monoclinic Sc₆InGa₂S₃ [C2/m] by r2SCAN => a 6.187 angstrom, lattice parameter b 10.72 angstrom, c 7.438 angstrom, theoretical density 4.345 g/cm³, average nearest-neighbor distance 2.634 angstrom, angle between the a and c axes of the conventional cell 106.2 °
Cu2Ga2Se3Te [C2] by HSE06 => a 12.66 angstrom, lattice parameter b 5.743 angstrom, c 5.771 angstrom, theoretical density 5.580 g/cm³, average nearest-neighbor distance 2.456 angstrom, angle between the a and c axes of the conventional cell 116.5 °
cubic Li₃Tl [Fm3̄m], (111) in-plane biaxial strain of +1% by r2SCAN => a 6.679 angstrom, theoretical density 5.022 g/cm³, average nearest-neighbor distance 2.865 angstrom, d_min(Li–first shell) 2.864 angstrom, largest Li–ligand distance in the first coordination shell 2.901 angstrom, strain perpendicular to the (111) plane -0.306 % [lab value: unstrained Li3Tl (Fm-3m): a = 6.671 Å (diffraction)]
rhombohedral CoPdGe₄ [R3̄m], (0001) in-plane biaxial strain of -3% by r2SCAN => a 3.919 angstrom, c 21.80 angstrom, theoretical density 7.831 g/cm³, average nearest-neighbor distance 2.444 angstrom, d_min(Co–first shell) 2.413 angstrom, largest Co–ligand distance in the first coordination shell 2.428 angstrom
BaSrCrTaO6 [F-43m], at 4 GPa by HSE06 (remark: not the ground state) => a 7.907 angstrom, theoretical density 7.442 g/cm³, average nearest-neighbor distance 2.138 angstrom, d_min(O–first shell) 1.973 angstrom, largest O–ligand distance in the first coordination shell 1.981 angstrom, dilatation ΔV/V -2.097 %
tetragonal ScAuAg [I4mm], -1% uniaxial strain parallel to [110] by r2SCAN => a 3.521 angstrom, c 8.852 angstrom, theoretical density 10.59 g/cm³, average nearest-neighbor distance 2.862 angstrom, d_min(Au–first shell) 2.841 angstrom, largest Au–ligand distance in the first coordination shell 3.035 angstrom
tetragonal CdZn₂S₃ [I4̄m2], (001) in-plane biaxial strain of +1.5% by r2SCAN => a 3.960 angstrom, c 16.52 angstrom, theoretical density 4.350 g/cm³, average nearest-neighbor distance 2.384 angstrom, d_min(Zn–first shell) 2.354 angstrom, largest Zn–ligand distance in the first coordination shell 2.359 angstrom
Hf2CrN3 [Immm] by r2SCAN => a 3.125 angstrom, lattice parameter b 4.481 angstrom, c 9.360 angstrom, theoretical density 11.43 g/cm³, average nearest-neighbor distance 2.173 angstrom
Cs2Pd2PtSe4 [Fmmm], -0.75% biaxial strain in the (010) plane by r2SCAN => a 6.470 angstrom, lattice parameter b 11.43 angstrom, c 14.30 angstrom, theoretical density 6.216 g/cm³, average nearest-neighbor distance 2.763 angstrom, d_min(Cs–first shell) 3.783 angstrom
ferroelectric LiTaO3 [R3c] by r2SCAN => a 5.137 angstrom, c 13.80 angstrom, theoretical density 7.452 g/cm³, average nearest-neighbor distance 1.936 angstrom, mean nearest-neighbour (NN) distance of lithium for a coordination number of 6 2.156 angstrom [lab value: a = 5.143 Å (298 K), density = 7.45 g/cm³ (3m, single crystal)]
wurtzite GaP [P63mc], -2.25% biaxial strain in the (11-20) plane by r2SCAN => a 3.789 angstrom, c 6.193 angstrom, theoretical density 4.269 g/cm³, average nearest-neighbor distance 2.324 angstrom, d_min(P–first shell) 2.324 angstrom, largest P–ligand distance in the first coordination shell 2.343 angstrom [lab value: GaP (P63mc): a = 3.842, c = 6.335 Å (nanostructure, synchrotron X-ray diffraction); unstrained GaP (zincblende, F-43m): density = 4.13 g/cm³ (300 K)]
PbSnSSe [P2/m] by r2SCAN => a 7.349 angstrom, lattice parameter b 4.242 angstrom, c 7.351 angstrom, theoretical density 6.718 g/cm³, average nearest-neighbor distance 2.983 angstrom, angle between the a and c axes of the conventional cell 109.5 °
trigonal SnTiS₂Se₂ [P3m1] by r2SCAN+rVV10 => a 3.625 angstrom, c 24.21 angstrom, theoretical density 4.684 g/cm³, average nearest-neighbor distance 2.545 angstrom
orthorhombic KAlSeTe [I2₁2₁2₁], +3.6% uniaxial strain parallel to [010] by r2SCAN => a 7.297 angstrom, lattice parameter b 7.902 angstrom, c 9.140 angstrom, theoretical density 3.436 g/cm³, average nearest-neighbor distance 2.719 angstrom, d_min(Te–first shell) 2.639 angstrom
beta-bismuth tetratitanate, +1% uniaxial strain parallel to [010] by HSE06 => a 14.67 angstrom, lattice parameter b 3.798 angstrom, c 10.11 angstrom, theoretical density 6.312 g/cm³, average nearest-neighbor distance 1.936 angstrom, d_min(Ti–first shell) 1.783 angstrom [lab value: unstrained Bi2Ti4O11 (C2/c): density = 6.1 g/cm³ (single crystal, pycnometric)]
β-beryllium monoxide by r2SCAN => a 4.612 angstrom, c 2.686 angstrom, theoretical density 2.908 g/cm³, average nearest-neighbor distance 1.614 angstrom, d_min(Be–first shell) 1.614 angstrom, largest Be–ligand distance in the first coordination shell 1.674 angstrom [lab value: a = 4.75, c = 2.47 Å (diffraction), density = 2.69 g/cm³ (rutile, high-temperature form, above about 2050 C)]